When C6Zr7 [R-3m] is calculated with r2SCAN, the volume is 14.1 Å³ per atom.
We ran HSE06 on Br9Cs3Sc2 [P63/mmc] and found that its volume is 38.0 Å³ per atom.
When CoPtP [P4/nmm] is calculated with r2SCAN, the volume is 12.5 Å³ per atom.
We ran r²SCAN+rVV10 on Br6SnV2 [C2/m] and found that its volume is 29.1 Å³ per atom.
When Nb3O26SbTi8 [P2/m] is calculated with r2SCAN, the volume is 12.7 Å³ per atom.
When Bi2O9PbTa2 [Cmc21] is calculated with r2SCAN, the volume is 14.0 Å³ per atom.
We ran r2SCAN on SrCuGa [Pnma] and found that its volume is 21.7 Å³ per atom.
We ran r2SCAN on BeGa2N4Si [Pc] and found that its volume is 9.8 Å³ per atom.
We ran r2SCAN on Ca3O7Sn2 [Amm2] and found that its volume is 13.2 Å³ per atom.
When tetragonal barium molybdate(VI) is calculated with r²SCANh, the volume is 16.7 Å³ per atom. Measurements on it find a volume of 16.67 Å³/atom (298 K, diffraction).
When Ge3O16Zr5 [C2] is calculated with r2SCAN, the volume is 10.8 Å³ per atom.
When Ge20Si11Sn [I-42m] is calculated with r2SCAN, the volume is 22.1 Å³ per atom.
When B12Hg2Ta3Ti4 [P-3m1] is calculated with r2SCAN, the volume is 10.3 Å³ per atom.
We ran r2SCAN on Ba2Gd5Sb3Te4 [I4/mmm] and found that its volume is 34.0 Å³ per atom.
When LiNi6Ga5O16 [C2] is calculated with r2SCAN, the volume is 9.8 Å³ per atom.
We ran r2SCAN on MgBeF4 [Ia-3d] and found that its volume is 9.5 Å³ per atom.